HSE06+BSE predicts that B1 burnt lime (+1.6% biaxial strain in the (111) plane) has an exciton binding energy (lowest direct state) of 0.494 eV, a first bright exciton energy E<sub>X</sub> of 5.092 eV and a refractive index at 589 nm including excitonic effects of 2.044. Experimentally, unstrained CaO (Fm-3m) has a refractive index of 1.837 (at 600 nm).
DFT-LDA predicts that Hg<sub>3</sub>GeS<sub>4</sub> in P1 (remark: doubtful: it includes the strain energy of another functional's geometry) has an E<sub>f</sub> of -0.3 eV per atom.
DFT (PBEsol) gives Ta<sub>2</sub>Zr<sub>3</sub>VN<sub>6</sub> in P-6m2 an elastic stiffness c33 of 571.8 GPa, an elastic stiffness c44 of 102.8 GPa, a VRH Poisson's ratio of 0.290, a longitudinal sound velocity v<sub>l</sub> (polycrystalline) of 7.055 km s⁻¹, an aggregate shear-wave velocity V<sub>S</sub> of 3.839 km s⁻¹ and an elastic-constant Debye temperature T<sub>D</sub> of 577.6 K.
optB88-vdW gives CaZrIr<sub>2</sub> in P4/mmm an E<sub>f</sub> of -0.7 eV per atom.
r²SCAN+D3(BJ)-ATM predicts that Mg<sub>2</sub>Y<sub>6</sub>Ga<sub>3</sub>Si in I4mm has a DOS within ~0.4 eV of E<sub>F</sub> of 0.593 states/eV per atom and a formation energy referenced to the P4/mmm phases of MgY<sub>3</sub>Ga<sub>2</sub> and MgY<sub>3</sub>Si<sub>2</sub> of 0.097 meV atom⁻¹.
PET-OMAD-S (machine-learned potential) gives VHfWC<sub>3</sub> in P-3m1 a B<sub>0</sub> of 291 GPa.
DFT-LDA gives NaBC in P63/mmc (+3% biaxial strain in the (0001) plane) a static dielectric constant κ of 12.
DFT (PBEsol) predicts that corundum divanadium trioxide (-2% biaxial strain in the (10-10) plane) (remark: without LO-TO splitting) has a top zone-centre optical mode of 658 cm^-1.
rVV10 predicts that C<sub>6</sub>Br<sub>4</sub>O<sub>6</sub>Ru<sub>2</sub> in C2/m (at 2 GPa) has a calculated E<sub>g</sub>^dir of 2.056 eV.
HSE06 hybrid DFT gives BaIn<sub>2</sub> in Imma (+1.5% biaxial strain in the (001) plane, other dimensions held) (remark: without LO-TO splitting) a top zone-centre optical mode of 134 cm^-1.
r2SCAN meta-GGA gives MgSnTe<sub>2</sub> in R-3m an E<sub>f</sub> of -0.6 eV per atom.
MACE-MPA-0 (machine-learned potential) predicts that SrMgTe<sub>2</sub> in R-3m has a volume of 32 Å³/atom.